Simulation summary

EAM (force field) gives PtPdNi2 [P4mm] (remark: without LO-TO splitting) a top zone-centre optical mode of 271 cm^-1. PBE+D3(BJ) predicts that Cu2SnCdO4 [C2] has a largest on-site spin moment of 0.463 μ_B. MACE-MPA-0+D3(BJ) (machine-learned potential) predicts that InSbSe3 [R3m] (+1.5% biaxial strain in the (0001) plane, other dimensions held) has a lowest zone-centre optic mode frequency (negative when imaginary) of 37.01 cm^-1. In experiments on Ni0.5Pt0.5 (alloy, Fm-3m), the ordered moment is 0.28 μB (for Ni, magnetic diffuse neutron scattering). revPBE predicts that L10 PtNi has a density of states within about 0.2 eV of the Fermi energy of 1.411 states/eV per atom, an average band velocity magnitude at EF of 3.396 10⁵ m/s, a spin polarization near EF of -49.13 % and a largest on-site spin moment of 0.722 μ_B. RPBE gives LaTl2 [P63/mmc] a cell volume per atom of 32.3 A^3/atom. LDA (VWN) gives MoTaSe3Te [P3m1] a calculated band gap Eg of 0.00 eV. In the lab, CdSe (P63mc) shows a C33 of 83.6 GPa (single crystal, 298 K), a C44 of 13.4 GPa, a Poisson's ratio of 0.37, a longitudinal speed of sound of 3.63 km/s, a transverse speed of sound of 1.622 km/s (polycrystal, 295 K, ultrasonic pulse-echo) and a Debye temperature of 181 K. PBE gives hexagonal CdSe a stiffness matrix element C33 of 74.43 GPa, a stiffness matrix element C44 of 12.63 GPa, a Poisson's ratio (Hill) of 0.353, a longitudinal sound velocity vl (polycrystalline) of 3.496 km s⁻¹, a transverse elastic wave velocity in the polycrystal of 1.664 km s⁻¹ and a θD from elastic constants of 179.3 K. HSE06@PBE predicts that InAl2N3 [P3m1] has a calculated band gap Eg of 1.66 eV. PBEsol predicts that Al2RuWTi [I4mm] (-1% uniaxial strain along [100]) has a cell volume per atom of 14.6 A^3/atom. r2SCAN predicts that BiAlSr2O6 [P4/mmm] (remark: doubtful) has a density of states within about 0.2 eV of the Fermi energy of 0.040 states/eV per atom. r2SCAN gives KNaH2S2 [Pm] (-1.5% biaxial strain in the (001) plane, other dimensions held) a lowest zone-centre optic mode frequency (negative when imaginary) of 63.60 cm^-1, an average high-frequency dielectric constant of 2.925 and a long-wavelength refractive index n∞ averaged over polarisation directions of 1.710. Experiment gives CdO (Fm-3m) a bulk modulus of 150 GPa (powder, high-pressure X-ray diffraction). MACE-MPA-0+D3(BJ) (machine-learned potential) gives wurtzite CdO a bulk modulus K of 96 GPa. PET-OMAD-S (machine-learned potential) gives ZrTaNb4N6 [P3m1] a cell volume per atom of 10.7 A^3/atom. CHGNet 0.3.0 (machine-learned potential) gives Ba2LiNaAs2 [P-62m] (+1.5% biaxial strain in the (10-10) plane) an E_strained − E_unstrained of 1.021 meV per atom and a mean in-plane stress σ∥ (positive = tensile) of 0.341 GPa. PBEsol gives ordered In0.5Ga0.5N [P3m1] (+2.4% shear strain between [0001] and [1-100]) (remark: doubtful: the gap is so narrow that the bands may be inverted) a hole effective mass (harmonic mean over directions) of 0.138 m0. CHGNet 0.3.0 (machine-learned potential) predicts that ErSi2 [P6/mmm] (-3% biaxial strain in the (0001) plane, other dimensions held) has an E_strained − E_unstrained of 24.19 meV per atom and a mean in-plane stress σ∥ (positive = tensile) of -8.246 GPa.